Simulation summary

Within DFT (r2SCAN), Zr3Mo [Imma] (remark: doubtful: the average over energy may be far from the value at the Fermi level itself, and can even change the other way) is found to have a density of states within about 0.4 eV of the Fermi energy of 1.151 states/eV per atom.
CaMg5Se6 [C2/m] (ε_biax = -1% in the (100) plane) was studied in TASK, where its calculated minimum direct energy gap equals 4.759 eV.
Within DFT (PBEsol), MgZn5CdS7 [Cm] is found to have a B_0 of 72 GPa.
VFeCoSn [F-43m] was studied in PBEsol+SOC, where its net magnetic moment μ equals 0.50 μB/atom.
Within DFT (r2SCAN), VAl3 [Pm-3m] (at 12 GPa) (remark: without LO-TO splitting) is found to have a top zone-centre optical mode of 429 cm⁻¹.
Within DFT (PBEsol), alpha-B6O (at a pressure of 4 GPa) is found to have a cell volume per atom of 7.2 A^3/atom. Experiment gives B6O (R-3m) at ambient pressure a volume of 7.37 Å³/atom (diffraction).
Within OFR2, ZrTe [P-6m2] (+1.5% uniaxial strain along [11-20]) is found to have a density of states within about 0.2 eV of the Fermi energy of 0.154 states/eV per atom, a ⟨v_F⟩ of 2.660 10⁵ m/s, an energy difference ΔE with respect to the unstrained lattice of 1.429 meV/atom and a σ_uniaxial (tensile > 0) of 1.335 GPa.
MnSn2 [P4/mmm] was studied in hybrid DFT (HSE06) (remark: not the ground state), where its cell volume per atom equals 25.2 A^3/atom. Experimentally, MnSn2 (I4/mcm) has a volume of 19.94 Å³/atom (157 K, diffraction).